{"compound": "ilmenite-type sodium niobate", "method": "GGA-PBEsol", "bulk modulus [GPa]": 82, "measured": "NaNbO3 (Pbcm): bulk modulus 157.5 GPa (298 K)"}
{"compound": "NiPd₂Si₃", "space_group": "P2₁/c", "method": "r²SCAN", "bulk modulus [GPa]": 169}
{"compound": "Sc₄Pt₁₂B", "space_group": "Im-3m", "method": "r²SCAN", "bulk modulus [GPa]": 219}
{"compound": "Ni₈AgBe₃Si₄", "space_group": "Pm-3m", "method": "r²SCAN", "bulk modulus [GPa]": 209}
{"compound": "Na3Sc2V3O12", "space_group": "Ia-3d", "method": "r²SCAN", "bulk modulus [GPa]": 80}
{"compound": "LuCuO₃", "space_group": "Pnma", "method": "r2SCAN+U+rVV10", "bulk modulus [GPa]": 161}
{"compound": "ThZrO₄", "space_group": "C2/c", "method": "r²SCAN", "bulk modulus [GPa]": 167}
{"compound": "CsSr2Ir2Si7", "space_group": "Cmcm", "method": "r²SCAN", "bulk modulus [GPa]": 37}
{"compound": "ordered CaSe₀.₅S₀.₅", "space_group": "R-3m", "method": "r2SCAN+rVV10", "bulk modulus [GPa]": 58}
{"compound": "Ca₂LaAl₃Sn₂O₁₂", "space_group": "I4₁/acd", "method": "r2SCAN+rVV10", "bulk modulus [GPa]": 151}
{"compound": "Ca₉Ge₂S₈", "space_group": "P2", "method": "r²SCAN", "bulk modulus [GPa]": 49}
{"compound": "VO(AsO4)", "space_group": "P4/n", "method": "r2SCAN+rVV10", "bulk modulus [GPa]": 54}
{"compound": "anti-K2NiF4-type Ca₄Bi₂O", "method": "r2SCAN+rVV10", "bulk modulus [GPa]": 51}
{"compound": "ordered TaGa₂.₅Al₀.₅", "space_group": "P2₁", "method": "r²SCAN", "bulk modulus [GPa]": 145}
{"compound": "Y₂TcRh₅B₂", "space_group": "I4/mmm", "method": "r²SCAN", "bulk modulus [GPa]": 183}
{"compound": "Ti3Cu2CdGa6", "space_group": "P4/mmm", "method": "r2SCAN+rVV10", "bulk modulus [GPa]": 125}
{"compound": "Y8C3N", "space_group": "R-3m", "method": "r2SCAN+rVV10", "bulk modulus [GPa]": 70}
{"compound": "Sr₂Ni₂BN₃", "space_group": "P4/mmm", "method": "r²SCAN", "bulk modulus [GPa]": 89}
{"compound": "MgCd₂O₃", "space_group": "P-3m1", "method": "r²SCAN", "bulk modulus [GPa]": 151}
{"compound": "Fe4Ga2B", "space_group": "I4/mcm", "method": "r²SCAN", "bulk modulus [GPa]": 113}
{"compound": "WSi₂N₄", "space_group": "P6₃/mmc", "method": "r²SCAN", "bulk modulus [GPa]": 112}
{"compound": "Ho₅Th₃Ir₂Al₂", "space_group": "F-43m", "method": "r²SCAN", "bulk modulus [GPa]": 77}
{"compound": "nickel bismuthide (NiBi)", "space_group": "Pmma", "method": "r2SCAN+rVV10", "bulk modulus [GPa]": 74}
{"compound": "MnAl", "space_group": "Pmma", "method": "r²SCAN", "bulk modulus [GPa]": 89}
{"compound": "W5Mo4Re3Si24", "space_group": "C2/m", "method": "r²SCAN", "bulk modulus [GPa]": 231}
{"compound": "hexagonal lanthanum oxide", "method": "r2SCAN+rVV10", "bulk modulus [GPa]": 125, "measured": "bulk modulus 113 GPa (powder, high-pressure equation of state)"}
{"compound": "copper(I) perrhenate (CuReO₄)", "space_group": "I4₁/a", "method": "r2SCAN+U+rVV10", "bulk modulus [GPa]": 41, "measured": "CuReO4 (I41cd): bulk modulus 26 GPa (295 K, synchrotron X-ray diffraction in a diamond anvil cell with helium)"}
{"compound": "LiLa₂YTa₂O₈F₄", "space_group": "P2/c", "method": "r²SCAN", "bulk modulus [GPa]": 105}
{"compound": "Ac₄Ni₃Ir", "space_group": "Pmm2", "method": "r²SCAN", "bulk modulus [GPa]": 53}
{"compound": "CrSiF₆", "space_group": "P-1", "method": "r2SCAN+U+rVV10", "bulk modulus [GPa]": 39}
{"compound": "SrGd2HfO6", "space_group": "Cmc21", "method": "r²SCAN", "bulk modulus [GPa]": 122}
{"compound": "CsTaWN₄", "space_group": "P-3", "method": "r2SCAN+rVV10", "bulk modulus [GPa]": 37}